compound	symmetry	case	theory	remark	magnetic moment [μB/atom]	experiment
TiRuO4	Cmmm, no. 65	(010) facet, 13.2 Å thick film	r2SCAN+rVV10	-	0.33	-
B2 NiMn	Pm-3m, no. 221	(110) facet, 4.1 Å thick film	r2SCAN	-	2.36	-
CoAg	P-6m2, no. 187	(11-20) facet, 5.4 Å thick film	PBE	-	0.89	-
TiVO4	Cmmm	(100) surface, 6.4 Å film	PBE	-	0.17	-
Co2Cu	P-3m1, no. 164	(11-20) facet, 4.9 Å thick film	PBEsol	-	1.14	-
Ni2AuAg	C2/m, no. 12	(010) facet, 5.5 Å thick film	LDA	-	0.26	-
Fe2Co2Ni	C2/m, no. 12	(001) facet, 5.5 Å thick film	vdW-DF-C09	-	1.96	-
Co3Ag3Cu3In2Pd	P3m1, no. 156	-	MS2	-	0.43	-
MnZnOTe	P3m1, no. 156	(11-20) facet, 5.9 Å thick film	LDA+U	-	1.25	-
AlVTe4	P2/m	sheet, 1 layer	PBE+D3(BJ)	doubtful	0.26	-
VO2	-	film, in (100) orientation,, approx. thickness 11 Å, S instead of the outermost O	PBEsol	-	0.32	-
Fe6Co4NiPd	I4/mmm	-	PW91	-	2.06	-
WFeCo2P2	Pmn21, no. 31	-	PBEsol	-	0.37	-
LaMnRuSi2	I-4m2, no. 119	(100) facet, 6.1 Å thick film	WC	-	0.57	-
Ba2TiMnSb4	I-4m2, no. 119	(100) facet, 11.1 Å thick film	PBE	doubtful	0.47	-
VGeO4	Cmmm, no. 65	(010) facet, 6.4 Å thick film	PBEsol	-	0.17	-
KFe2As2	I4/mmm, no. 139	-	PBE	-	0.32	-
L12 FeNi3	Pm-3m, no. 221	-	BLYP	-	1.17	saturation moment per atom 1.183 μB (magnetic induction)
ilmenite-type NiTiO3	-	(0001) facet, 13.6 Å thick film	PBEsol	-	0.39	-
Mn2ZnAl	P4/mmm, no. 123	(110) facet, 5.8 Å thick film	PBEsol	-	1.55	-
NaRuO2	R-3m	(11-20) surface, 4.7 Å film	PBE	doubtful	0.25	-
FeCoP2S6	C2, no. 5	free-standing 2D crystal, thickness of 2 layers	HSE06	-	0.50	-
HfCoNiSi2	I-4m2, no. 119	-	PBEsol	-	0.15	-
L10 CoPt	P4/mmm, no. 123	-	PBE	-	1.13	net moment 1.2 μB/atom
IrRu2Fe6Ni3	Cmmm, no. 65	-	r2SCAN	-	1.93	-
CrPd3Co2O6	C2/m, no. 12	(010) facet, 12.8 Å thick film	LDA	-	0.32	-
TiFeI6	R3, no. 146	-	rVV10	doubtful	0.50	-
Fe2B	I4/mcm, no. 140	-	PBEsol	-	1.09	saturation moment per atom 1.27 μB (extrapolated to 0 K)
CoAgIr	Imm2, no. 44	(100) facet, 5.4 Å thick film	PBE	-	1.02	-
cubic CuRh2O4	-	-	r2SCAN+rVV10	-	0.15	-
Al2Fe2Co	C2/m, no. 12	-	PBEsol	-	1.15	-
TcNi3	Pm-3m, no. 221	-	r2SCAN	-	1.01	-